{"compound": "Ca2SiSe4", "space_group": "Pnma", "method": "an estimate of Ce³⁺'s light (PBEsol ΔSCF and a learned potential's force constants)", "estimated Stokes shift of Ce³⁺ [eV]": 0.41, "estimated width of each of Ce³⁺'s two emission bands at 300 K [meV]": 246}
{"compound": "Sr2MgB2O6", "space_group": "C2/m", "method": "an estimate of Ce³⁺'s light (PBEsol ΔSCF and a learned potential's force constants)", "estimated Stokes shift of Ce³⁺ [eV]": 0.63, "estimated width of each of Ce³⁺'s two emission bands at 300 K [meV]": 318}
{"compound": "BaGeP2O8", "space_group": "P-3", "method": "an estimate of Ce³⁺'s light (r2SCAN+U ΔSCF and a learned potential's force constants)", "estimated Stokes shift of Ce³⁺ [eV]": 0.15, "estimated width of each of Ce³⁺'s two emission bands at 300 K [meV]": 157}
{"compound": "La2SiO4CN2", "space_group": "P21/c", "method": "an estimate of Ce³⁺'s light (r2SCAN+U ΔSCF and a learned potential's force constants)", "estimated Stokes shift of Ce³⁺ [eV]": 0.17, "estimated width of each of Ce³⁺'s two emission bands at 300 K [meV]": 168}
{"compound": "LaGeBO5", "space_group": "P3121", "method": "an estimate of Ce³⁺'s light (r2SCAN+U ΔSCF and a learned potential's force constants)", "estimated Stokes shift of Ce³⁺ [eV]": 0.55, "estimated width of each of Ce³⁺'s two emission bands at 300 K [meV]": 296}
{"compound": "ZnLa2BaO5", "space_group": "I4/mcm", "method": "an estimate of Ce³⁺'s light (r2SCAN+U ΔSCF and a learned potential's force constants)", "estimated Stokes shift of Ce³⁺ [eV]": 0.34, "estimated width of each of Ce³⁺'s two emission bands at 300 K [meV]": 241}
{"compound": "hexagonal gadolinium(III) chloride", "method": "an estimate of Ce³⁺'s light (r2SCAN+U ΔSCF and a learned potential's force constants)", "estimated Stokes shift of Ce³⁺ [eV]": 0.25, "estimated width of each of Ce³⁺'s two emission bands at 300 K [meV]": 195}
{"compound": "Ga6Sr5O14", "space_group": "P21/c", "method": "an estimate of Ce³⁺'s light (PBEsol ΔSCF and a learned potential's force constants)", "estimated Stokes shift of Ce³⁺ [eV]": 0.66, "estimated width of each of Ce³⁺'s two emission bands at 300 K [meV]": 328}